Calculated properties

Pb<sub>2</sub>TiTaO<sub>6</sub> (space group P4/mmm), uniaxial strain ε = +1% along [100] | TPSS (remark: doubtful) | net magnetization 0.1 Bohr magnetons per atom
antifluorite K<sub>2</sub>ReBr<sub>6</sub> (space group Fm-3m), +1.2% biaxial strain parallel to (001) | r²SCAN (remark: not the ground state) | net magnetization 0.3 Bohr magnetons per atom
La<sub>2</sub>RuCuSb<sub>4</sub> (space group P-4m2), -0.5% biaxial strain parallel to (100) | GGA-PBEsol | net magnetization 0.0 Bohr magnetons per atom
MnFe<sub>3</sub> (space group P4/mmm) | rSCAN | net magnetization 1.9 Bohr magnetons per atom
FePtCdPb (space group P4mm) | r²SCAN | net magnetization 0.7 Bohr magnetons per atom
MoCo<sub>2</sub>Al (space group Fm-3m) | DFT-LDA | net magnetization 0.4 Bohr magnetons per atom
Lu<sub>2</sub>FeCoC<sub>2</sub> (space group Pmmm), +2.4% biaxial strain parallel to (100) | GGA-PBEsol | net magnetization 0.3 Bohr magnetons per atom
CdZnMn<sub>4</sub>O<sub>8</sub> (space group F222), +3% biaxial strain parallel to (001) | LAK | net magnetization 0.0 Bohr magnetons per atom
FeCo<sub>2</sub>Ni (space group P4/mmm) | RPBE | net magnetization 1.6 Bohr magnetons per atom
CoAg<sub>2</sub>Al<sub>2</sub> (space group R-3m), FM state | WC | net magnetization 0.1 Bohr magnetons per atom
MnAs (space group P6<sub>3</sub>/mmc), lattice fixed to that of MnSb | GGA-PBEsol | net magnetization 1.7 Bohr magnetons per atom [measured: unstrained MnAs (NiAs type, P63/mmc): saturation moment per atom 1.7 μB]
AuCo<sub>9</sub>In<sub>2</sub> (space group Cmmm), at a pressure of 6 GPa | GGA-PBE | net magnetization 1.1 Bohr magnetons per atom
HfMnCuP (space group I4<sub>1</sub>/amd) | GGA-PBE | net magnetization 0.0 Bohr magnetons per atom
TiMg (space group P4/mmm) | GGA-PBE | net magnetization 0.5 Bohr magnetons per atom
double perovskite La<sub>2</sub>CrFeO<sub>6</sub> (space group R-3), uniaxial strain ε = -3% along [1-100] | GGA-PBEsol | net magnetization 0.2 Bohr magnetons per atom
stannite Cu2MnSnS4 (space group I-42m), +0.75% biaxial strain in the (001) plane | GGA-PBEsol | net magnetization 0.6 Bohr magnetons per atom [measured: unstrained Cu2MnSnS4 (I-42m): saturation moment per atom 0.5875 μB (in a saturating field, 1.4 K, vibrating-sample magnetometry)]